With PET-OMAD-S (machine-learned potential), we obtain for AlGa4N5 in I-4 a min. optical phonon freq. at Γ (imag. as negative) of 186.7 cm-1, an average lattice thermal conductivity at 300 K of 92.87 W/m·K, a 300 K lattice thermal conductivity (LTC) transverse to the c axis of 93.91 W/m·K, a lattice thermal conductivity in the c direction at 300 K of 90.81 W/m·K and an average κL at 300 K (isotopically pure) of 99.24 W/m·K.
With PET-OMAD-S (machine-learned potential), we obtain for GeSi4 in I-4m2 (at 0.5 GPa) (remark: without LO-TO splitting) a maximum zone-center phonon frequency (no LO-TO splitting) of 492 cm-1.
Calculations on NaHSe in P2_1/m with DFT-PBEsol yield a vt (polycrystal) of 1.530 km s⁻¹ and a θD from elastic constants of 192.4 K.
Calculations on Ni6HfAl in P-6m2 with DFT-HSE06 yield a min. optical phonon freq. at Γ (imag. as negative) of 99.16 cm-1.
With DFT-r2SCAN, we obtain for SnSi3 in P2/m (at the lattice parameters of GeSi3) a mean nearest-neighbour (NN) spacing of 2.323 Å and a ⟨dNN⟩ (Sn site, 4-fold coordination) of 2.486 Å.
Calculations on Sr2GaNbO6 in I4/m with RPA@r²SCAN yield a formation energy of -2.97 eV atom⁻¹.
With DFT-PBEsol, we obtain for ZrTiGe in I4/mmm an elastic tensor component C33 of 273.4 GPa, an elastic tensor component C44 of 56.42 GPa, a Drude ħω_p (rms average over x, y and z) of 4.090 eV, a Drude ħω_p (ab-plane component) of 4.497 eV, a ħω_p,c of 3.124 eV and an orientationally averaged ρλ figure of merit of 13.79 10⁻¹⁶ Ω m².
With PET-OMAD-S (machine-learned potential), we obtain for IrCsS2 in R3m a B0 of 75 GPa.
Calculations on KSrP in F-43m with SevenNet-l3i5 (machine-learned potential) yield a longitudinal wave speed cL in a polycrystal of 4.072 km s⁻¹, a vt (polycrystal) of 2.133 km s⁻¹ and a θD from elastic constants of 218.1 K.
With DFT-PBEsol, we obtain for SnYCsCl6 in P312 (-2.25% (0001) biaxial strain, out-of-plane dimension fixed) a strain energy of 5.080 meV atom⁻¹ and a mean in-plane stress σ∥ (positive = tensile) of -1.034 GPa.
With r²SCAN+rVV10, we obtain for SnPb5S2Te4 in Pm a calculated electronic band gap of 0.58 eV.
With AK13, we obtain for Ga2Mg3O6 in R3m (remark: doubtful) a hole effective mass (harmonic mean over directions) of 3.320 m₀.
Calculations on AlIn5N3P3 in P3m1 (+1.8% shear deformation between [0001] and [1-100]) with DFT-r2SCAN yield a min. optical phonon freq. at Γ (imag. as negative) of 35.57 cm-1.
With HSE06+D3(BJ), we obtain for Hf3Se2 in I4/mmm a N(E) within ~0.4 eV of EF of 0.273 states/eV per atom.
With rVV10, we obtain for 1T-NiTe2 in P-3m1 a calculated electronic band gap of 0.00 eV. In the lab, it shows a band gap of 0 eV (a metal, no gap).
Calculations on Fe4SrBaP2As2 in Amm2 with r²SCAN-L yield a volume of 18.1 Å³/atom.
Calculations on YLaSbSe in P2/m with DFT-r2SCAN yield a calculated electronic band gap of 0.00 eV.
Calculations on ZrS2 in R-3m with HSE06+D3(BJ) yield a calculated electronic band gap of 1.46 eV. In experiments on ZrS2 (P-3m1), the band gap is 1.82 eV.
Calculations on PbGaO3 in P-31m with MACE-MPA-0 (machine-learned potential) yield a B0 of 29 GPa.
With DFT-r2SCAN, we obtain for CoNb4 in I4/m (at the lattice parameters of Nb4Rh) a mean nearest-neighbour (NN) spacing of 2.779 Å and a ⟨dNN⟩ (Co site, 8-fold coordination) of 2.779 Å.
Calculations on rock-salt SrO in Fm-3m (+1.6% biaxial strain in the (001) plane) with r²SCAN+D3(BJ)-ATM yield a volume of 17.4 Å³/atom. In experiments on unstrained SrO (Fm-3m), the volume is 17.19 Å³/atom (298 K, diffraction).
Calculations on SnIn2CdAs4 in I-42m with DFT-r2SCAN yield a volume of 28.4 Å³/atom.
Calculations on SnZn2GeP4 in I-4 with DFT-HSE06 yield a calculated direct band gap of 2.014 eV.
With BEEF-vdW, we obtain for Zr2GeSiO8 in C2/m a calculated electronic band gap of 1.36 eV.